Calculated properties

At the r2SCAN+rVV10 level, zinc-blende InSb (F-43m) (remark: without LO-TO splitting) shows a highest zone-center phonon frequency of 178 cm-1. In the lab, it shows a highest zone-centre phonon of 179.6 cm⁻¹ (zincblende, 300 K, polarized micro-Raman). At the DFT (r2SCAN) level, chalcopyrite CdSiP₂ (remark: without LO-TO splitting) shows a highest zone-center phonon frequency of 478 cm-1. At the vdW-DF-cx level, β-Nb₃Br₈ (remark: without LO-TO splitting) shows a highest zone-center phonon frequency of 308 cm-1. Experiment gives it a highest zone-centre phonon of 310 cm⁻¹ (300 K, polarized Raman scattering). At the PET-OMAD, harmonic, on a structure that the potential relaxed and DFT didn't level, Mg2Si (Fm-3m) (remark: without LO-TO splitting) shows a highest zone-center phonon frequency of 279 cm-1. Experimentally, it has a highest zone-centre phonon of 267 cm⁻¹ (at 300 K). At the PBEsol, harmonic, on the crystal relaxed again in that level, normal spinel MgAl₂O₄ (remark: without LO-TO splitting) shows a highest zone-center phonon frequency of 742 cm-1. As measured, it has a highest zone-centre phonon of 768 cm⁻¹ (cubic spinel, single crystal, confocal Raman). According to vdW-DF-cx, wurtzite ZnO (P63mc) (remark: without LO-TO splitting) has a highest zone-center phonon frequency of 529 cm-1. In the lab, it shows a highest zone-centre phonon of 552 cm⁻¹ (the silent B1 mode, at 10 K, by inelastic neutron scattering, on a single crystal). At the r2SCANh level, 3C-SiC (F4̄3m) (remark: without LO-TO splitting) shows a highest zone-center phonon frequency of 808 cm-1. As measured, it has a highest zone-centre phonon of 797.5 cm⁻¹ (3C (zinc blende), 292 K, FTIR reflectance). At the rVV10 level, TlCl (Pm-3m) (remark: without LO-TO splitting) shows a highest zone-center phonon frequency of 62 cm-1. When it is measured, the zone-centre TO phonon is 7.5 meV (CsCl type, 4 K). According to SCAN, cubic spinel CdCr₂O₄ (remark: without LO-TO splitting) has a highest zone-center phonon frequency of 695 cm-1. Measurements on it find a highest zone-centre phonon of 647 cm⁻¹ (cubic spinel, single crystal, 290 K, Raman scattering). According to revPBE, trigonal Ca(OH)₂ (P3̄m1) (remark: without LO-TO splitting) has a highest zone-center phonon frequency of 3743 cm-1. As measured, it has a highest zone-centre phonon of 3640 cm⁻¹ (portlandite, powder, FTIR transmittance in KBr pellet). At the AM05 level, 2H-WSe₂ (remark: it relaxed far from the starting structure; without LO-TO splitting) shows a highest zone-center phonon frequency of 311 cm-1. Measurements on WSe2 (P63/mmc) find a highest zone-centre phonon of 310 cm⁻¹ (resonant Raman scattering). At the AM05 level, wurtzite AlN (P6₃mc) (remark: without LO-TO splitting) shows a highest zone-center phonon frequency of 715 cm-1. Experimentally, AlN (F-43m) has a highest zone-centre phonon of 646 cm⁻¹ (film, infrared spectroscopic ellipsometry). According to BLYP, orthorhombic Al₂W₃O₁₂ (remark: without LO-TO splitting) has a highest zone-center phonon frequency of 1002 cm-1. According to PET-MAD, harmonic, on a structure that the potential relaxed and DFT didn't, perovskite KTaO₃ (remark: without LO-TO splitting) has a highest zone-center phonon frequency of 489 cm-1. In experiments on it, the highest zone-centre phonon is 546 cm⁻¹ (single crystal, 300 K, hyper-Raman scattering). According to PBE0, kyawthuite (BiSbO4) (C2/c) (remark: without LO-TO splitting) has a highest zone-center phonon frequency of 803 cm-1. In the lab, it shows a highest zone-centre phonon of 783 cm⁻¹ (powder, Raman). At the BEEF-vdW level, cubic Cu₃N (remark: without LO-TO splitting) shows a highest zone-center phonon frequency of 601 cm-1. In the lab, Cu3N (cubic anti-ReO3, Pm-3m) shows a highest zone-centre phonon of 629.1 cm⁻¹ (film, FTIR reflectivity and transmissivity).